HSE run on Mg₄Ag₃ (I4/mmm, no. 139), (100)-oriented surface, 5.0 Å film (remark: doubtful) finished: DOS within ~0.2 eV of EF = 0.311 states/eV per atom
GGA-PBEsol run on BaCuSi (P4/nmm, no. 129) finished: wavenumber of the lowest-lying optical phonon at the Brillouin zone centre (negative if imaginary) = 40.39 cm⁻¹
GGA-PBEsol run on Ca₄NiO₆ (R3̄c, no. 167), substitutional Se on the O site, 1 in 24 finished: total spin moment per cell = 2 Bohr magnetons
r²SCAN run on BaSi4O9 (P-6c2), Te substituting for Si (6-fold site), 1 in 8 finished: a-axis lattice constant = 6.681 Å, unit cell dimension c = 9.777 Å, average bond length at the dopant site (6 nearest neighbors) = 2.150 Å, relative variation of the volume per atom = 9.786 %
PBEsol+DMFT run on MgCo₂Sn (P4/mmm, no. 123) finished: largest lasting magnetic moment of any d shell in the paramagnetic regime = 0.236 Bohr magnetons, largest instantaneous d-shell moment m_inst = 1.337 Bohr magnetons
r²SCAN run on Ti₈CN₄ (R3̄m, no. 166), neutral missing Ti atom (3-fold site), 26-atom cell finished: DOS within ~0.4 eV of EF = 0.474 states/eV per atom
GGA-PBEsol run on BaPb₂ (Pnma, no. 62) finished: ΔEf = -0.49 eV per atom
HSE run on HfPt₂Cu, (100) slab, about 8 Å thick ({110} on the underlying tetragonal axes), with Ag for the outermost Cu finished: DOS within ~0.2 eV of EF = 0.634 states/eV per atom
optB86b-vdW run on TiOs₂Si (Fm3̄m, no. 225) finished: calculated energy band gap = 0.00 eV
GGA-PBEsol run on La₂Sb (Pnma, no. 62) (remark: doubtful: it relaxed to a cell whose proportions differ from the given one's by over 8%) finished: average volume per atom = 30.3 Å³ per atom; vs expt.: La2Sb (I4/mmm): volume 32.32 Å³/atom (diffraction)
WC run on ScIrO4 (P21/c), (001) surface, 10.5 Å film finished: DOS within ~0.2 eV of EF = 0.634 states/eV per atom
HSE12s run on Fe5Pt4Pd (P2/m) finished: DOS within ~0.2 eV of EF = 0.350 states/eV per atom, spin polarisation near the Fermi level = -37.81 %, highest spin magnetic moment among all atomic sites = 3.563 Bohr magnetons
r2SCAN+D3(BJ) run on Ta4SeS (Imma) finished: DOS within ~0.4 eV of EF = 0.528 states/eV per atom, E_mix (ref. Ta₂Se and Ta₂S, both P4/nmm) = 5.510 meV per atom
HSE12 run on Hf₂As (P6̄2m, no. 189), (101̄0)-oriented surface, 6.2 Å film finished: DOS within ~0.2 eV of EF = 0.255 states/eV per atom
r2SCAN+SOC run on Hf6Zn5CoN2 (Ima2), middle pair (remark: doubtful: it includes the strain energy of another functional's geometry) finished: pair binding energy (negative = bound) = -0.096 eV
PET-OMat-S (machine-learned potential) run on HfMnPd₆ (P6₃/mmc, no. 194) finished: elastic stiffness coefficient c44 = 71.61 GPa, VRH Poisson's ratio = 0.359
GGA-PBEsol run on chalcopyrite CdSnAs₂, substitutional Al on the Cd site, 1 in 8 (remark: doubtful) finished: substitutional energy = -0.26 eV
GGA-PBEsol run on Nb₂W₅ (R3̄m, no. 166), (101̄1)-oriented surface, 7.6 Å film finished: surface energy per unit area = 3.70 J/m^2
GGA-PBEsol run on Co5Si (P4/mmm) finished: DOS within ~0.2 eV of EF = 1.004 states/eV per atom, spin polarisation near the Fermi level = -61.84 %, GH = 107.2 GPa, Hill-averaged Young's modulus = 279.8 GPa, elastic stiffness coefficient c11 = 373.6 GPa, elastic stiffness coefficient c12 = 114.1 GPa
MACE-MPA-0 (machine-learned potential) run on Y₃CoAl₃Sn₂ (P6̄2m, no. 189) finished: GH = 48.32 GPa, Hill-averaged Young's modulus = 120.3 GPa, elastic stiffness coefficient c11 = 117.3 GPa, elastic stiffness coefficient c12 = 50.45 GPa, elastic stiffness coefficient c13 = 54.51 GPa, elastic stiffness coefficient c33 = 162.9 GPa
mTASK run on BaSe₂S (P4̄2₁m, no. 113), (100)-oriented surface, 3.5 Å film finished: VBM depth below vacuum = 4.29 eV
r²SCAN run on chalcopyrite CdSiAs₂ (I4̄2d, no. 122), substitutional Rh on the Si site, 1 in 8 (remark: doubtful) finished: total spin moment per cell = 0.999 Bohr magnetons, highest spin magnetic moment among all atomic sites = 0.383 Bohr magnetons
HSE run on anatase (TiO₂), substitutional Se on the O site, 1 in 20 finished: substitutional energy = 5.40 eV
HSEsol run on LaAuZnAs₂ (P3m1, no. 156), substitutional Cd on the Zn site, 1 in 9 finished: DOS within ~0.4 eV of EF = 0.037 states/eV per atom